DFT results

Formula & Symmetry & Case & experiment & Theory & Remark & Volume [Å³/atom] \\
\hline
cubic NiSi2 & Fm-3m & +3% biaxial strain in the (001) plane & unstrained NiSi2 (Fm-3m): volume = 13.17 Å³/atom (diffraction) & GFN1-xTB (tight binding) & - & 15.1 \\
rhombohedral ErVC2 & R-3m & - & - & SevenNet-0 (machine-learned potential) & - & 11.8 \\
orthorhombic TiNiGeV & Pmn21 & - & - & optB88-vdW & - & 13.9 \\
orthorhombic ordered Cs0.5Na0.5Cl & Cmcm & - & - & PBEsol & - & 29.9 \\
In5P2As3 & R3m & - & - & PBE & - & 28.3 \\
Fe4Ni3 & Immm & -1.2% biaxial strain in the (001) plane & - & PBEsol & - & 10.7 \\
PbSbAsO6 & P312 & -2.4% biaxial strain in the (0001) plane & - & LDA & - & 13.0 \\
cubic perovskite CsCdBr3 & Pm-3m & - & volume = 30.28 Å³/atom (diffraction) & LDA & - & 31.2 \\
trigonal GaAl2Sb3 & P3m1 & +2.4% biaxial strain in the (10-10) plane & - & PBEsol & - & 30.0 \\
tetragonal Sr2CaRu3O9 & P4/mmm & - & - & SevenNet-l3i5 (machine-learned potential) & - & 12.5 \\
tetragonal ordered Hf0.5Zr0.5S2 & P4/nbm & - & - & LDA & - & 19.5 \\
orthorhombic InB5P6 & Amm2 & - & - & GFN1-xTB (tight binding) & - & 17.5 \\
WZ AlAs & - & -1.5% biaxial strain in the (0001) plane & unstrained AlAs (F-43m): volume = 22.67 Å³/atom (diffraction) & r2SCAN & - & 22.3 \\
ScAlN2 & R-3m & - & - & PBE & - & 10.0 \\
tetragonal TaMo2 & I4/mmm & - & - & PBEsol & - & 16.0 \\
orthorhombic ordered Sn0.5Si1.5GeC & Pmm2 & +1.2% biaxial strain in the (100) plane & - & PET-MAD-S 1.6 (machine-learned potential) & doubtful: it relaxed to a cell whose proportions differ from the given one's by over 8% & 16.6 \\
orthorhombic Ag4Sn & Ccce & - & - & MACE-MPA-0 (machine-learned potential) & - & 21.2 \\
Sr2HfTiO6 & P4/mmm & at 3 GPa & - & revPBE & - & 13.2 \\
LiCd3 & Fm-3m & at 3 GPa & - & PBEsol & - & 18.2 \\
AlNbO4 & Cmmm & - & - & PBE & - & 10.6 \\
trigonal NiCuSn2 & P3m1 & - & - & PBEsol & - & 17.4 \\
Pd2GeBi & Cm & at 5 GPa & - & SevenNet-0 (machine-learned potential) & - & 18.8 \\
orthorhombic TaW3 & Ama2 & - & - & PBE & - & 16.8 \\
orthorhombic CdMnTe2 & Cmmm & +2% biaxial strain in the (100) plane & - & CHGNet 0.3.0 (machine-learned potential) & - & 27.4 \\